r²SCAN+rVV10 predicts that chalcopyrite CuInSe2 [I-42d] has a compression modulus of 65 GPa. In the lab, it shows a bulk modulus of 75 GPa.

DFT-PBE gives Cs2AgBiCl6 double perovskite [Fm-3m] a compression modulus of 23 GPa.

r²SCAN0 predicts that LiAlSi₂O₆ [C2/c] has a compression modulus of 155 GPa. When it is measured, the bulk modulus is 138.3 GPa (low-pressure clinopyroxene C2/c, single crystal, single-crystal X-ray diffraction compression).

rev-vdW-DF2 predicts that alpha-CaF₂ has a compression modulus of 84 GPa. In experiments on it, the bulk modulus is 86.4 GPa (fluorite, isotropic polycrystal average).

PET-OMat, Reuss's bound at 300 K, on a structure that the potential relaxed and DFT didn't gives zircon-type LuPO₄ a compression modulus of 137 GPa. In experiments on it, the bulk modulus is 169.3 GPa (Hill average of elastic constants measured by Brillouin scattering).

vdW-DF3-opt2 predicts that rock-salt MgS [Fm-3m] has a compression modulus of 78 GPa. In the lab, it shows a bulk modulus of 78.9 GPa (powder, high-pressure equation of state).

r²SCAN+D3 predicts that TbN [Fm3̄m] has a compression modulus of 175 GPa. Measurements on it find a bulk modulus of 176 GPa (high-pressure X-ray powder diffraction to 43 GPa).

r²SCAN+D4 gives B1 TaC a compression modulus of 344 GPa. Experimentally, it has a bulk modulus of 344 GPa (room-temperature experiment of Brown et al. 1966).